According to GGA-PBEsol, Li3Pb in Fm-3m, cubic has a cell volume per atom of 18 Å^3/atom. As measured, it has a volume of 18.69 Å³/atom (diffraction).

According to PBE+U, Na2Bi2Fe2O7 in P-3m1 has a cell volume per atom of 19 Å^3/atom.

At the r²SCAN level, RuCoNiSi6 in Imm2, orthorhombic shows a cell volume per atom of 13 Å^3/atom.

According to GGA-PBEsol, ordered ZnS0.5Se0.5 in P3m1, trigonal (ε_[0001] = +0.5%, uniaxial) has a cell volume per atom of 21 Å^3/atom.

At the GGA-PBE level, Sm4V3B6 in R-3m, rhombohedral shows a cell volume per atom of 15 Å^3/atom.

At the GGA-PBEsol level, In3GaP2As2 in Pmm2, orthorhombic shows a cell volume per atom of 25 Å^3/atom.

At the LAK level, SbAlN2 in Pmc21, orthorhombic shows a cell volume per atom of 17 Å^3/atom.

At the GGA-PBEsol level, KCu2Se2 in I4/mmm, tetragonal shows a cell volume per atom of 21 Å^3/atom. As measured, KCu2Se2 (Fmmm) has a volume of 21.91 Å³/atom (diffraction).